{"compound": "In3AlO6", "space_group": "R3, No. 146", "method": "PBE0@PBE", "theoretical energy band gap [eV]": 4.07}
{"compound": "HfTaSe4", "system": "Bi substituting for Se (next to 2 Hf and 1 Ta) in a sheet, 6.25% Bi", "method": "PBE", "remark": "doubtful", "work function φ [eV]": 4.97}
{"compound": "Cd3WN4", "space_group": "Pmn21", "method": "HSE06@PBE", "theoretical energy band gap [eV]": 2.15}
{"compound": "WO2", "system": "nanosheet", "method": "r²SCAN", "lattice parameter a [angstrom]": 2.824, "out-of-plane distance between the outermost atoms [angstrom]": 2.463}
{"compound": "CoNi2Si6", "space_group": "I4/mmm, No. 139", "system": "(100) slab, thickness t = 3.8 Å", "method": "r²SCAN", "average DOS within approximately ±0.2 eV of the Fermi level [states/eV per atom]": 0.453}
{"compound": "Ru2CoCuAl8", "space_group": "P4/mmm, No. 123", "system": "Fe at the Ru position (Fe_Ru) (next to 8 Al and 2 Co), 1/8 substitution", "method": "r2SCAN+rVV10", "average DOS within approximately ±0.4 eV of the Fermi level [states/eV per atom]": 0.340}
{"compound": "diamond-cubic Ge", "space_group": "Fd-3m", "system": "(001) surface, 17.1 Å film, hydrogen-capped", "method": "r2SCAN+D3(BJ)", "ionization potential [eV]": 4.58}
{"compound": "HfWO4", "space_group": "Cmmm, No. 65", "method": "PBE", "average DOS within approximately ±0.2 eV of the Fermi level [states/eV per atom]": 0.747}
{"compound": "Y2C electride", "space_group": "R-3m, No. 166", "system": "(11-20) slab, thickness t = 5.3 Å", "method": "r²SCAN", "average nearest-neighbor distance [angstrom]": 2.312, "film thickness (nucleus to nucleus) [angstrom]": 3.606, "minimum nearest-neighbour distance [angstrom]": 2.273}
{"compound": "MnP2SnSe4S2", "system": "nanosheet", "method": "HSE06", "ionization potential [eV]": 5.56}
{"compound": "CdInAlO4", "space_group": "R3m, No. 160", "method": "PBE", "incompressibility [GPa]": 147}
{"compound": "Al3GaAs2Sb2", "space_group": "Pm", "method": "r²SCAN", "mean interatomic distance between gallium and its 4 nearest neighbouring atoms [angstrom]": 2.568, "mean interatomic distance between aluminum and its 4 nearest neighbouring atoms [angstrom]": 2.569}
{"compound": "BaCd2Sb2", "space_group": "P-3m1, No. 164", "method": "PBEsol", "cell volume per atom [Å³ per atom]": 31.3}
{"compound": "WMoSe4", "space_group": "P-3m1, No. 164", "system": "Cl at the Se position (Cl_Se) (site 2 of 4), 1/24 substitution", "experiment": "Mo0.5W0.5Se2 (monolayer, P63/mmc): optical gap = 1.57 eV (monolayer, 300 K, photoluminescence)", "method": "GFN1-xTB (tight binding)", "theoretical widest band gap in the vicinity of the Fermi level [eV]": 0.219, "theoretical energy separation between the highest filled and lowest empty states [eV]": 0.000}
{"compound": "AlGaH6", "space_group": "Imma, No. 74", "method": "r²SCAN", "mixing energy relative to AlH3 and GaH3 in the Fd-3m structure [meV atom⁻¹]": 13.16}
{"compound": "Y2AlGaO6", "space_group": "R3, No. 146", "method": "WC", "remark": "doubtful: it includes the strain energy of another functional's geometry", "formation energy per atom [eV per atom]": -3.15}
{"compound": "InGa2P3", "space_group": "P6_3mc, No. 186", "system": "(10-10) slab, thickness t = 3.4 Å", "method": "r²SCAN", "average nearest-neighbor distance [angstrom]": 2.319, "film thickness (nucleus to nucleus) [angstrom]": 2.175, "minimum nearest-neighbour distance [angstrom]": 2.282}
{"compound": "Au3Bi", "space_group": "Pmmn, No. 59", "method": "PBE", "remark": "doubtful: it includes the strain energy of another functional's geometry", "formation energy per atom [eV per atom]": 0.02}
{"compound": "CdSiS3", "space_group": "P3m1, No. 156", "method": "LDA", "D(E_F) [states/eV per atom]": 0.306}
{"compound": "rutile TiO2", "space_group": "P42/mnm", "system": "(100) surface, 11.6 Å film", "experiment": "TiO2 (rutile, P42/mnm): electron affinity = 4 eV (single crystal, vacuum-reduced n-type, derived using Au work function 4.9 eV, Au Schottky barrier height)", "method": "r2SCAN+rVV10", "CBM depth below vacuum [eV]": 5.62}
{"compound": "H4MnO2BrCl", "space_group": "Cm, No. 8", "method": "HSEsol", "remark": "not the ground state", "theoretical energy band gap [eV]": 4.55}
{"compound": "gamma-ZrH", "space_group": "P42/mmc", "system": "(101) surface, 8.2 Å film", "method": "PBEsol", "remark": "doubtful: it includes the strain energy of another functional's geometry", "γ_surf [J/m^2]": 1.71}
{"compound": "ZrSnO4", "space_group": "I41/amd", "system": "(001) surface, 3.4 Å film", "method": "PBE0@PBE", "theoretical E_g^dir [eV]": 2.326}
{"compound": "LiI", "space_group": "Fm-3m", "system": "(110) surface, 10.6 Å film", "experiment": "LiI (Fm-3m): electron affinity = 1.4 eV", "method": "PBEsol+D3(BJ)", "CBM depth below vacuum [eV]": 2.02}
{"compound": "orthorhombic CaCl2", "space_group": "Pnnm, No. 58", "system": "(010) slab, thickness t = 12.8 Å", "method": "PBEsol", "γ_surf [J/m^2]": 0.28}
{"compound": "HfTiSi4", "space_group": "Amm2, No. 38", "method": "PET-MAD-S 1.6 (machine-learned potential)", "incompressibility [GPa]": 130}
{"compound": "AgZr2", "space_group": "I4/mmm, No. 139", "system": "(001) slab, thickness t = 18.2 Å", "method": "PBE", "theoretical energy band gap [eV]": 0.00}
{"compound": "HfZr2CN2", "space_group": "P3m1", "method": "rev-vdW-DF2", "average DOS within approximately ±0.4 eV of the Fermi level [states/eV per atom]": 0.298}
{"compound": "Na3LiNb4O12", "space_group": "R3, No. 146", "method": "rSCAN", "remark": "doubtful: it includes the strain energy of another functional's geometry", "mixing energy relative to LiNbO3 and NaNbO3 in the R3c structure [meV atom⁻¹]": 12.51}
{"compound": "Sn3GeO8", "space_group": "Cmmm", "system": "neutral Sn vacancy (site 1 of 2), 48-atom cell", "method": "r²SCAN", "total spin magnetic moment of the cell [Bohr magnetons]": 4, "largest local spin magnetic moment μ_spin [Bohr magnetons]": 0.508}
{"compound": "MgCd4Se5", "space_group": "I-4m2", "method": "PBEsol", "directionally averaged hole effective mass (harmonic mean) [m_0]": 0.217, "G_Hill [GPa]": 15.20, "polycrystalline Young's modulus (Hill) [GPa]": 41.50, "single-crystal elastic constant C11 [GPa]": 77.09, "single-crystal elastic constant C12 [GPa]": 32.40}
{"compound": "GaB2As3", "space_group": "P3m1, No. 156", "system": "neutral H at an interstitial site (H_i), 24-site supercell, all Δμ = 0 relative to the elemental phases", "method": "r²SCAN", "remark": "doubtful: it includes the strain energy of another functional's geometry", "ΔE_f [eV]": 1.61}